Calculated properties

## Sc₂Ge₂Te₅ (P3̄m1, no. 164)
DFT (PBE) results
hole effective mass m_h* harmonically averaged over directions: 0.766 m_e

## In₃GaSe₄ (Cm, no. 8), uniaxial strain ε = +2.4% along [010]
r2SCAN+D3(BJ)-ATM results
strain energy E_s: 3.195 meV atom⁻¹
uniaxial stress (tension positive): 1.467 GPa

## WMoS₂Se₂ (Cm, no. 8), +0.75% (100) biaxial strain
PBE+D3(BJ) results
hole effective mass m_h* harmonically averaged over directions: 0.725 m_e
strain energy E_s: 1.524 meV atom⁻¹
⟨σ_∥⟩ (tension positive): 1.854 GPa

## 1T-TiSSe
rev-vdW-DF2 results
density ρ: 4.359 g/cm3
avg. NN distance r_NN: 2.461 Å
unit-cell parameter a: 3.449 Å
lattice parameter c: 5.875 Å
mean distance d_avg of the 6 nearest atoms from the Ti site: 2.488 Å

## Cd₂ZnSe₂Te (Immm, no. 71)
DFT (PBE) results
average DOS within approximately ±0.2 eV of the Fermi level: 0.229 states/eV per atom

## W₅Mo₂N₇ (P6̄m2, no. 187)
SevenNet-0 (machine-learned potential) results
volume: 10.4 Å³/atom

## Cd₃HgZnSe₅ (Cm, no. 8)
DFT (PBEsol) results
enthalpy of formation: -0.51 eV atom⁻¹

## L12 MnPd3 (Pm-3m)
r2SCAN+rVV10 results
volume: 14.7 Å³/atom
expt.: MnPd3 (I4/mmm): volume 14.83 Å³/atom (diffraction)

## MgPbO₂, 2D sheet, biaxially strained in plane by +2%
HSE06@PBE results
remark: doubtful
EA: 2.23 eV

## Ga2AlP3 (I-4m2), -0.8% biaxial strain in the (001) plane
DFT (PBE) results
remark: without LO-TO splitting
highest optical phonon frequency at Γ: 441 cm-1

## Pb2ZrTiO6 (P4mm)
BLYP results
calculated direct band gap: 2.193 eV

## Ti2MnRh (P4/mmm)
PET-OMat-S (machine-learned potential) results
G_Hill: 78.58 GPa
isotropic Young's modulus in the Voigt–Reuss–Hill (VRH) scheme: 206.4 GPa
C11: 314.3 GPa
C12: 110.6 GPa
C13: 121.8 GPa
C33: 324.6 GPa

## CaMgAsI (Pmm2, no. 25)
hybrid DFT (HSE06) results
calculated E_g: 1.76 eV

## Ba₂PbSnO₆ (P4/mmm, no. 123)
SevenNet-0 (machine-learned potential) results
minimum optical phonon frequency ω_min at the Γ point (imaginary modes negative): -75.84 cm-1

## MgGeSi2As4 (I-4)
DFT (PBEsol) results
volume: 23.1 Å³/atom

## Al2NP (R3m)
PET-MAD-S 1.6 (machine-learned potential) results
enthalpy of formation: -0.81 eV atom⁻¹

## Mn2CO (R-3m)
PET-OMat-S (machine-learned potential) results
B_0: 112 GPa

## SnSiO₄ (P2, no. 3), uniaxial strain ε = -1.5% along [100]
DFT (r2SCAN) results
calculated E_g: 2.88 eV

## In2AlSb3 (I-4m2)
PET-MAD-S 1.6 (machine-learned potential) results
C44: 30.14 GPa
Poisson's ratio (Hill): 0.287
Vickers hardness (empirical model): 3.408 GPa
aggregate compressional wave velocity V_P: 3.808 km s⁻¹
polycrystalline transverse sound velocity: 2.081 km s⁻¹
θ_D^el: 215.4 K

## BeCrN₂ (P6₃/mmc, no. 194)
DFT (PBEsol) results
calculated direct band gap: 1.559 eV

## wurtzite boron nitride
DFT (PBE) results
enthalpy of formation: -1.43 eV atom⁻¹
expt.: formation enthalpy -263.2 kJ/mol (powder, 298.15 K, fluorine bomb calorimetry)

## SiGe (P6₃mc, no. 186), -3% (0001) biaxial strain
DFT (PBEsol) results
remark: doubtful: differences from other cells or methods may come from unequal k-meshes, smearings or other settings; without LO-TO splitting
highest optical phonon frequency at Γ: 511 cm-1
expt.: Si0.5Ge0.5 (diamond-type random alloy, Fd-3m): highest zone-centre phonon 490 cm⁻¹ (film, 300 K, Raman scattering)

## wurtzite cadmium sulfide (P6₃mc, no. 186)
DFT (PBE) results
remark: without LO-TO splitting
highest optical phonon frequency at Γ: 281 cm-1
expt.: CdS (F-43m): highest zone-centre phonon 246 cm⁻¹ (film, 4.1 nm, 100 K, in situ resonant Raman)

## ScAl₂N₃ (P3m1, no. 156), -1% (0001) biaxial strain
DFT (PBEsol) results
remark: without LO-TO splitting
highest optical phonon frequency at Γ: 775 cm-1